DFT results

According to SevenNet-0 (machine-learned potential), Ir5WTi6 [Cmmm] (remark: doubtful: it relaxed to a cell whose proportions differ from the given one's by over 8%) has a volume per atom of 15.3 Å³/atom.

At the EAM (force field) level, WNi4CoFe2 [P4/mmm] (superlattice, 2/2 stacking) shows a volume per atom of 11.5 Å³/atom.

According to r²SCAN, CsSbTe2 [R3m] has a volume per atom of 39.9 Å³/atom.

According to SevenNet-0+D3(BJ) (machine-learned potential), ordered Ca3Si0.5Ge0.5O [P4/mmm] (superlattice, 1/1 stacking) has a volume per atom of 20.3 Å³/atom.

According to LAK, orthorhombic NiGe [Pnma] has a volume per atom of 13.9 Å³/atom. When it is measured, the volume is 13.40 Å³/atom (diffraction).

According to GGA-PBEsol, Ru2BC [P-6m2] (superlattice, 3/3 stacking) has a volume per atom of 9.8 Å³/atom.

At the GGA-PBEsol level, Cu3Co3Pt2 [R-3m] (superlattice, 2/2 stacking) shows a volume per atom of 12.1 Å³/atom.

At the HSE level, MgAgCa2 [P2_1/m] shows a volume per atom of 30.0 Å³/atom.

At the GGA-PBEsol level, Al3ZrHf [Cc] (superlattice, 2/2 stacking) shows a volume per atom of 18.0 Å³/atom.

According to GGA-PBEsol, LaBr2I [P21/m] has a volume per atom of 32.5 Å³/atom.

According to r²SCAN, ordered GaP0.5Sb0.5 [Cm] has a volume per atom of 24.3 Å³/atom.

According to SevenNet-l3i5 (machine-learned potential), InAuPt2 [I4/mmm] has a volume per atom of 17.3 Å³/atom.